Computed values

SnPtSe4, sheet
functional: PBEsol
harmonic average of the effective mass of holes over crystal directions: 0.428 m_0

In<sub>3</sub>Al<sub>2</sub>GaZn<sub>3</sub>O<sub>12</sub> [Cm, no. 8]
functional: PBEsol
remark: doubtful
harmonic average of the effective mass of holes over crystal directions: 1.512 m_0

AlVC2 [R3m]
functional: LDA
harmonic average of the effective mass of holes over crystal directions: 1.292 m_0

SrCaTiSnO<sub>6</sub> [Pmmm, no. 47]
functional: PBE
remark: doubtful
harmonic average of the effective mass of holes over crystal directions: 1.141 m_0

Zr<sub>2</sub>TiSnN<sub>4</sub>Cl<sub>4</sub> [Fmm2, no. 42]
functional: LDA
remark: doubtful
harmonic average of the effective mass of holes over crystal directions: 0.607 m_0

NaAlAsI [Fmmm, no. 69]
functional: LDA
harmonic average of the effective mass of holes over crystal directions: 0.919 m_0

SiGeCO<sub>2</sub> [C222<sub>1</sub>, no. 20]
functional: PBE+D3(BJ)
remark: doubtful
harmonic average of the effective mass of holes over crystal directions: 1.029 m_0

Cs<sub>3</sub>As<sub>2</sub>I<sub>9</sub> [P-3m1, no. 164]
functional: r²SCAN
remark: doubtful
harmonic average of the effective mass of holes over crystal directions: 0.958 m_0

La2HfZrO7 [Imma]
functional: PBEsol
harmonic average of the effective mass of holes over crystal directions: 0.766 m_0

Al<sub>2</sub>Ga<sub>4</sub>Se<sub>3</sub>S<sub>3</sub> [Cm, no. 8]
functional: PBEsol+D3(BJ)
harmonic average of the effective mass of holes over crystal directions: 0.427 m_0

Be<sub>2</sub>LaYO<sub>5</sub> [Cc, no. 9]
functional: revTPSS
harmonic average of the effective mass of holes over crystal directions: 1.504 m_0

In<sub>4</sub>Se<sub>3</sub>S [Pmn2<sub>1</sub>, no. 31], 2D sheet, 1 layer
functional: PBE+D3(BJ)
remark: doubtful
harmonic average of the effective mass of holes over crystal directions: 3.532 m_0

PbO [Pmn2<sub>1</sub>, no. 31]
functional: LDA
harmonic average of the effective mass of holes over crystal directions: 3.008 m_0

Se2SiO6 [P21/c]
functional: LDA
harmonic average of the effective mass of holes over crystal directions: 2.661 m_0
Hill shear modulus: 36.73 GPa
Young's modulus (Voigt–Reuss–Hill average): 88.91 GPa
Poisson's ratio (Voigt–Reuss–Hill average): 0.210
longitudinal wave velocity of the polycrystalline aggregate: 4.870 km/s

WS<sub>2</sub> [P6<sub>3</sub>/mmc, no. 194]
functional: rev-vdW-DF2
harmonic average of the effective mass of holes over crystal directions: 0.626 m_0
experiment: WS2 (single layer, P63/mmc): hole mass 0.39 m_e (monolayer, film, 300 K, parabolic fit of ARPES bands)

TiZrO4 [P21/c]
functional: LAK
harmonic average of the effective mass of holes over crystal directions: 2.475 m_0